1. (11$\bar{2}$0)-oriented SnGeSeTe surface in R3m, 14.9-Å-thick slab: HSE06 (remark: doubtful: the k-points may have missed a band edge, or a crossing of bands) computed band gap 0.90 eV
2. MgP$_{2}$TiS$_{6}$ in C2, 2D sheet, 1L: HSE06 (remark: not the ground state) largest atomic spin magnetic moment 1.356 μ_B
3. (100)-oriented GeSi$_{2}$N$_{4}$ surface in P2$_{1}$/m, 13.5-Å-thick slab: HSE06 computed band gap 2.12 eV
4. (110)-oriented zinc-blende BP surface in F$\bar{4}$3m, 16.0-Å-thick slab: AM05 valence band maximum below the vacuum level 5.38 eV
5. InGaAlN$_{3}$ in Cm: LDA computed largest energy gap near the Fermi level 1.095 eV, computed highest occupied to lowest unoccupied eigenvalue gap 1.095 eV
6. NiPtGeSi in Pm: PET-OMat-S (machine-learned potential) volume 14.6 Å³ per atom
7. WMo$_{2}$, film with its surfaces parallel to the (010) planes, approximately 9 Å thick, {110} in cubic notation, with rhenium replacing the outermost molybdenum: PBEsol avg. NN distance r$_{NN}$ 2.632 Å, thickness between the outermost atoms 6.636 Å, nearest-neighbour separation between a substitutional atom and the host film 2.601 Å
8. Pb$_{4}$SnTe$_{5}$ in C2/m: PBEsol volume 33.0 Å³ per atom
9. (010)-oriented In$_{3}$AsSb$_{2}$ surface in Imm2, 20.3-Å-thick slab: MACE-MPA-0 (machine-learned potential) surface energy γ 0.39 J/m2
10. (110)-oriented Ta$_{2}$MoCo surface in Fm$\bar{3}$m, 8.9-Å-thick slab: PBE magnetic moment per atom 0.12 Bohr magnetons per atom
11. La2OS2 in Pnma, (010) surface, 8.1 Å film: PBEsol computed band gap 2.19 eV
12. NaLi$_{3}$InVO$_{6}$ in P1: PBEsol (remark: doubtful) CBM effective mass 4.28 m0
13. (0001)-oriented SnO$_{2}$ surface in P3$_{2}$21, 8.4-Å-thick slab: r2SCAN avg. NN distance r$_{NN}$ 1.948 Å, film thickness t from the outermost nuclear positions 6.068 Å, minimum distance between any two atoms 1.914 Å
14. Pb$_{2}$Si$_{3}$Ge$_{5}$ in Imm2: PET-OMAD-S (machine-learned potential) volume 24.8 Å³ per atom
15. portlandite CaH$_{2}$O$_{2}$, 2D sheet, 2L: revPBE+D3(BJ) computed band gap 3.73 eV
16. Y$_{2}$Ga$_{4}$ScAlN$_{8}$ in P3m1: revTPSS (remark: doubtful: it includes the strain energy of another functional's geometry) formation energy referenced to the P3m1 phases of YGa$_{2}$AlN$_{4}$ and YGa$_{2}$ScN$_{4}$ 6.580 meV per atom
17. Mg$_{2}$YB$_{6}$ in P2/m, Hf$_\text{Y}$ center, sublattice concentration 1/4: optB88-vdW (remark: doubtful: it includes the strain energy of another functional's geometry) substitution energy E$_{sub}$ -1.16 eV
18. ZrPI in P3m1, 2D sheet, 1L: LDA CBM effective mass 0.54 m0
19. (110)-oriented ThSiO$_{4}$ surface in I4$_{1}$/amd, 7.6-Å-thick slab: LDA computed band gap 4.00 eV
20. MnPtFe$_{6}$ in P4/mmm, Fe$_\text{Mn}^{0}$ center, 32-atom host supercell: r2SCAN DOS within ~0.4 eV of E$_{F}$ 0.736 states/eV per atom, spin polarization around the Fermi energy -52.62 %, total spin moment m$_{s}$ of the cell 80.03 μ_B, largest atomic spin magnetic moment 3.180 μ_B
21. AlH3 in Pnnm, (010) surface, 3.7 Å film: HSE06@PBE computed min. direct gap 4.456 eV; vs experiment: bulk AlH3 (R-3c): optical gap = 3.72 eV (powder, UV-vis diffuse reflectance absorption edge)
22. ZrCoNiSi$_{2}$ in I$\bar{4}$m2, Sc$_\text{Zr}$ center, sublattice concentration 1/5: PBEsol DOS within ~0.4 eV of E$_{F}$ 0.664 states/eV per atom, spin polarization around the Fermi energy 2.46 %, largest atomic spin magnetic moment 0.401 μ_B
23. HfTiO$_{4}$ in C2/m, Vac$_\text{Hf}^{0}$ center, 36-atom host supercell: r2SCAN total spin moment m$_{s}$ of the cell 0.000 μ_B, largest atomic spin magnetic moment 0.413 μ_B
24. ZrPtGe2 in Pmn21, (100) surface, 6.1 Å film: PET-OMAD-S (machine-learned potential) surface energy γ 1.35 J/m2